Simulation summary

According to r²SCAN, Y3CF5 [P-62m] (at 6 GPa) has a volume of 13.4 Å3/atom. According to PBE, LaCo4C [P6/mmm] has a volume of 12.7 Å3/atom. According to rSCAN, WN [P63/mmc] has a volume of 10.0 Å3/atom. Experimentally, WN (P-6m2) has a volume of 10.23 Å³/atom (diffraction). At the Stillinger-Weber (force field) level, ordered CdS0.75Se0.25 [P-43m] (+2% uniaxial strain along [110]) shows a volume of 25.8 Å3/atom. At the GFN1-xTB (tight binding) level, W [Im-3m] (-2% biaxial strain in the (001) plane) shows a volume of 16.8 Å3/atom. Measurements on unstrained W (Im-3m) find a volume of 15.85 Å³/atom (298 K, diffraction). According to PET-OMat-S (machine-learned potential), RuWNb2O8 [Cmm2] has a volume of 11.9 Å3/atom. According to PBEsol, MnCdSSe [R3m] has a volume of 19.3 Å3/atom. According to PBE, SbGaAs2 [R3m] has a volume of 30.1 Å3/atom. At the PBE level, MnPd2Sb [P4/mmm] (spins ferromagnetic) shows a volume of 16.9 Å3/atom. When MnPd2Sb (Fm-3m) is measured, the volume is 16.48 Å³/atom (diffraction). At the PET-OMat-S (machine-learned potential) level, In8CuAu [C222] shows a volume of 25.1 Å3/atom. According to PBEsol, 2H-CuInO2 [P63/mmc] has a volume of 13.7 Å3/atom. In the lab, CuInO2 (R-3m) shows a volume of 13.60 Å³/atom (diffraction). At the PBEsol level, MgHfSi2O7 [C2] shows a volume of 11.4 Å3/atom. According to PBE, AlCu2Ag [R-3m] has a volume of 14.1 Å3/atom. At the MACE-MPA-0+D3(BJ) (machine-learned potential) level, SrTi2B2O7 [R32] shows a volume of 15.8 Å3/atom. According to PET-OMat-S (machine-learned potential), CrTiCa2O6 [P4/mmm] has a volume of 11.4 Å3/atom. According to PBEsol, Sc4In3N7 [R-3m] (R-3m order with 29% unlike pairs) has a volume of 11.9 Å3/atom.